SmScSi (I4/mmm): calculated and measured properties

Volume
- calculated, PET-OMat-S (machine-learned potential): 23.81 Å³/atom
- calculated, DFT (PBEsol): 23.49 Å³/atom
- calculated, SevenNet-l3i5 (machine-learned potential): 23.8 Å³/atom
- calculated, MACE-MPA-0 (machine-learned potential): 23.7 Å³/atom
- calculated, r2SCAN meta-GGA: 23.78 Å³/atom
- lab: 23.48 Å³/atom (diffraction)

Lattice constant a
- calculated, DFT (PBEsol): 4.241 Å
- lab: 4.255 Å (diffraction)

Lattice constant c
- calculated, DFT (PBEsol): 15.68 Å
- lab: 15.56 Å (diffraction)